Crystal & Space group & Case & Method & Remark & Result & experimental value \\
\hline
(001) Mg$_{2}$SnO$_{4}$ surface & No. 74 & - & r2SCAN+rVV10 & from the mean of two faces 0.4 eV apart; about 1.0 eV more on a face of like energy & semilocal ionisation energy 6.67 eV; semilocal electron affinity 4.44 eV & - \\
(001) Na$_{8}$Tl$_{7}$Ni$_{8}$CoF$_{48}$ surface & No. 149 & - & r2SCAN meta-GGA & may be polar & surface energy 0.47 J/m² & - \\
SrGa$_{2}$O(BO$_{3}$)$_{2}$ & No. 167 & - & HSE06 hybrid DFT & - & calculated least direct gap 5.75 eV; calculated band gap with spin-orbit coupling 5.74 eV; density 3.40 g/cm³; energy above competing phases 14 meV/atom & - \\
Y$_{16}$Zr$_{15}$GeO$_{56}$ & No. 166 & - & r2SCAN meta-GGA & - & density 5.45 g/cm³; energy above competing phases 53 meV/atom; cohesive energy 7.28 eV/atom & - \\
matlockite-type PbBrF & - & - & r2SCAN+rVV10 & - & volume 21.9 Å³ per atom & volume = 22.10 Å³/atom (diffraction) \\
(11$\bar{1}$) ZrMoO$_{4}$ surface & No. 13 & - & r2SCAN meta-GGA & - & surface energy 1.12 J/m² & - \\
(221) Hf$_{2}$Be$_{2}$Tl surface & No. 127 & - & r2SCAN meta-GGA & - & surface energy 2.11 J/m² & - \\
Ga$_{4}$Al$_{4}$Zr$_{32}$CN$_{24}$ & No. 187 & non-spin-polarized & r2SCAN meta-GGA & - & volume 14.0 Å³ per atom & - \\
BiSb3 & R-3m & - & r2SCAN+rVV10 & - & shear modulus 25 GPa; Young's modulus 61 GPa & - \\
orthorhombic AgInS$_{2}$ & - & - & r2SCAN+rVV10 & - & shear modulus 14 GPa; Young's modulus 38 GPa & - \\
YHf$_{2}$B$_{6}$ & No. 191 & - & r2SCAN meta-GGA & - & elongation of the equilibrium shape 1.07; flatness of the equilibrium shape 1; mean surface energy of the equilibrium shape 2.688 J/m²; formation energy of a 5 nm particle -0.671 eV per atom; sphericity of the equilibrium shape 0.94 & - \\
Fe5Co4 & I4/mmm & compare: elements & DFT (PBEsol) & - & volume in PBEsol 10.96 Å³ per atom; formation energy in PBEsol 0.015 eV per atom; largest moment on an atom in PBEsol 2.67 μB & - \\